{"compound": "RbNiAsF6", "space_group": "P3", "method": "DFT-r2SCAN", "V/N [Å³ per atom]": 17.0}
{"compound": "CuAu-ordered GaAlN₂", "system": "at 16 GPa", "method": "DFT-r2SCAN", "V/N [Å³ per atom]": 10.2}
{"compound": "10H-silicon carbide", "space_group": "P3m1, trigonal", "method": "DFT (LDA)", "V/N [Å³ per atom]": 10.2, "experimental value": "volume 10.34 Å³/atom (diffraction)"}
{"compound": "PtAu₅", "space_group": "Cmmm, orthorhombic", "method": "HISS", "V/N [Å³ per atom]": 17.1}
{"compound": "ZrNb3C3", "space_group": "R3m", "system": "at 1.5 GPa", "method": "PET-OMat-S (machine-learned potential)", "V/N [Å³ per atom]": 13.1}
{"compound": "SrAlGaPo₄", "space_group": "I222, orthorhombic", "method": "PET-MAD-S 1.6+D3(BJ) (machine-learned potential)", "V/N [Å³ per atom]": 34.9}
{"compound": "CrCdInF₆", "space_group": "P312, trigonal", "method": "LDA+U", "V/N [Å³ per atom]": 15.8}
{"compound": "KBC", "space_group": "P-6m2, hexagonal", "method": "DFT (LDA)", "V/N [Å³ per atom]": 11.2}
{"compound": "CaScCu₂Pb₂", "space_group": "P-3m1, trigonal", "system": "+1% (0001) biaxial strain", "method": "vdW-DF3-opt2", "V/N [Å³ per atom]": 21.8}
{"compound": "Mg₃ZrTi₂Pd₆", "space_group": "Immm, orthorhombic", "method": "DFT-r2SCAN", "V/N [Å³ per atom]": 16.2}
{"compound": "SrZrSeO₆", "space_group": "P312, trigonal", "method": "DFT-PBEsol", "V/N [Å³ per atom]": 13.9}
{"compound": "Ba₃CaTe₄", "space_group": "P4/mmm, tetragonal", "method": "PET-OMAD-S+D3(BJ) (machine-learned potential)", "V/N [Å³ per atom]": 37.7}
{"compound": "InAl3Sb4", "space_group": "P3m1", "method": "DFT-HSE06", "V/N [Å³ per atom]": 30.7}
{"compound": "In₄P₃Sb", "space_group": "Amm2, orthorhombic", "system": "-0.75% (100) biaxial strain", "method": "DFT-r2SCAN", "V/N [Å³ per atom]": 27.7}
{"compound": "6H-zinc sulfide", "system": "at 3 GPa", "method": "DFT (LDA)", "V/N [Å³ per atom]": 18.1, "experimental value": "ZnS (10-layer polytype, P63mc) at ambient pressure: volume 19.76 Å³/atom (diffraction)"}
{"compound": "hafnium silicate", "space_group": "F-43m, cubic", "method": "DFT-PBEsol", "V/N [Å³ per atom]": 23.1, "experimental value": "HfSiO4 (I41/amd): volume 10.73 Å³/atom (diffraction)"}